Computed values

When BaZnF4 [Cmc21] is calculated with DFT (PBE), the effective isotropic shear modulus μ is 22.4 GPa, the isotropic Young's modulus is 59.2 GPa, the isotropic Poisson's ratio is 0.324, the C11 is 118 GPa, the C12 is 40.8 GPa and the C13 is 59.9 GPa.
We ran optB88-vdW on orthorhombic CsPbBr3 (remark: it relaxed far from the starting structure) and found that its effective isotropic shear modulus μ is 6.55 GPa, its isotropic Young's modulus is 17.5 GPa, its isotropic Poisson's ratio is 0.336, its C11 is 31.4 GPa, its C12 is 13.6 GPa and its C13 is 17.5 GPa. When it is measured, the Young's modulus is 15.8 GPa.
When BaV2O6·H2O [P212121] is calculated with MS2, the effective isotropic shear modulus μ is 17.1 GPa, the isotropic Young's modulus is 43.6 GPa, the isotropic Poisson's ratio is 0.278, the C11 is 61.0 GPa, the C12 is 28.5 GPa and the C13 is 22.3 GPa.
When CaCu5-type LaNi5 is calculated with HSEsol, the effective isotropic shear modulus μ is 57.5 GPa, the isotropic Young's modulus is 152 GPa, the isotropic Poisson's ratio is 0.322, the C11 is 223 GPa, the C12 is 130 GPa and the C13 is 84.1 GPa. As measured, LaNi5 (P6/mmm) has a shear modulus of 59.2 GPa (ultrasound), a Young's modulus of 162.8 GPa (0 K, resonant ultrasound), a Poisson's ratio of 0.31 (ultrasound), a C11 of 190 GPa (hexagonal), a C12 of 96.9 GPa (hexagonal) and a C13 of 84.8 GPa (hexagonal).
We ran r²SCANh on NaCl-type LiI and found that its effective isotropic shear modulus μ is 13.5 GPa, its isotropic Young's modulus is 33.3 GPa, its isotropic Poisson's ratio is 0.231, its C11 is 35.2 GPa, its C12 is 13.3 GPa and its C13 is 13.3 GPa. In experiments on LiI (Fm-3m), the shear modulus is 10.89 GPa (NaCl structure, polycrystal, 298 K, Voigt-Reuss-Hill average of single-crystal constants, from single-crystal elastic constants), the Young's modulus is 27.45 GPa (NaCl structure, polycrystal, 298 K, Voigt-Reuss-Hill average of single-crystal constants, from single-crystal elastic constants), the Poisson's ratio is 0.264 (single crystal, 300 K), the C11 is 29.2 GPa (an adiabatic constant, at room temperature) and the C12 is 14 GPa (single crystal, 298 K).
We ran SCAN on beta′-CuZn and found that its effective isotropic shear modulus μ is 38.8 GPa, its isotropic Young's modulus is 106 GPa, its isotropic Poisson's ratio is 0.371, its C11 is 145 GPa, its C12 is 133 GPa and its C13 is 133 GPa. Experimentally, it has a shear modulus of 36.9 GPa (298 K, Hill average of single-crystal elastic constants, ultrasonic), a Poisson's ratio of 0.356 (298 K, adiabatic, Hill average of single-crystal elastic constants, ultrasonic), a C11 of 129.1 GPa (bcc, single crystal, ordered) and a C12 of 109.1 GPa (beta-brass, single crystal, 298 K, ultrasonic pulsing). Experimentally, CuZn (bcc) has a Young's modulus of 98.067 GPa (polycrystal).
When Ta4AlC3 [P63/mmc] is calculated with vdW-DF2, the effective isotropic shear modulus μ is 123 GPa, the isotropic Young's modulus is 310 GPa, the isotropic Poisson's ratio is 0.257, the C11 is 400 GPa, the C12 is 121 GPa and the C13 is 126 GPa. As measured, it has a shear modulus of 132 GPa, a Young's modulus of 324 GPa and a Poisson's ratio of 0.23 (β).
When Hf2SnC MAX phase [P63/mmc] is calculated with vdW-DF2, the effective isotropic shear modulus μ is 72.2 GPa, the isotropic Young's modulus is 180 GPa, the isotropic Poisson's ratio is 0.248, the C11 is 210 GPa, the C12 is 67.7 GPa and the C13 is 74.5 GPa. In experiments on it, the Young's modulus is 237 GPa.